Computed values

PW91 run on cubic PTO (Pm-3m) finished: mean atomic volume = 12.5 Å³/atom [lab value: PbTiO3 (P4mm): volume = 12.66 Å³/atom (90 K, diffraction)]
PBEsol run on infinite-layer CaCuO2 finished: Debye temperature Θ_D from the average sound velocity = 556.8 K
PET-OMAD-S (machine-learned potential) run on orthorhombic NbWCN (Pmma), (001)-plane biaxial strain: -4.5% finished: ΔE vs. the undeformed cell = 81.80 meV atom⁻¹, mean biaxial stress (tension positive) = -28.55 GPa
PW91 run on rock salt cesium fluoride (Fm-3m) finished: mean atomic volume = 27.8 Å³/atom [lab value: volume = 27.11 Å³/atom (diffraction)]